First-principles data

MS1 predicts that Pt₂CoMo (P4/mmm) has a calculated bandgap of 0.00 eV.

DFT (PBEsol) gives FeTiO₃ (Pm3̄m) (remark: doubtful) a calculated bandgap of 0.00 eV.

HSE06 hybrid DFT predicts that RbCsBr₂Cl₄ (R3̄m) has a calculated bandgap of 3.82 eV.

N12-SX predicts that Zn₂AgZr (Fm3̄m) has a calculated bandgap of 0.00 eV.

QSGW gives Se (C222₁) (under uniaxial strain of -3% in the [010] direction, other dimensions fixed) a calculated bandgap of 1.61 eV. As measured, unstrained Se (hexagonal, P3121) has a band gap of 1.74 eV (300 K, direct).

DD-PBE0 gives GaPb₂BaO₄F (I4/mcm) a calculated bandgap of 3.29 eV.

rVV10 predicts that C5H8F4N2O (C2/c) has a calculated bandgap of 3.63 eV.

WC gives Cs₆OSe₂ (P3̄m1) a calculated bandgap of 1.76 eV.

HSE06+D3(BJ) predicts that orthorhombic MoF₆ (under uniaxial strain of +1.5% in the [001] direction, other dimensions fixed) has a calculated bandgap of 5.79 eV.

WC predicts that Pt₄Cr (I4/m) (remark: not the ground state) has a calculated bandgap of 0.00 eV.

PBEsol+DMFT predicts that ReV (Imma) has a calculated bandgap of 0.00 eV.

GAM predicts that Nb3Cu2Al4 (C2/m) has a calculated bandgap of 0.00 eV.

HSE06 hybrid DFT gives Al₄N₃P (Amm2) (remark: doubtful) a calculated bandgap of 0.21 eV.

DFT (PBEsol) gives CuAlSe2 (R3m) a calculated bandgap of 0.00 eV. When CuAlSe2 (chalcopyrite, I-42d) is measured, the band gap is 2.71 eV.

DFT (PBEsol) predicts that RhTl₂F₆ (Fm3̄m) (remark: doubtful: the cells may differ in a second way, such as a distortion that only some of them made, so their differences needn't come from the stated change) has a calculated bandgap of 0.00 eV.

DFT (PBEsol) predicts that GeO₂ (P2₁) has a calculated bandgap of 3.44 eV. Experimentally, GeO2 (rutile, P42/mnm) has a band gap of 4.68 eV (10 K, optical absorption).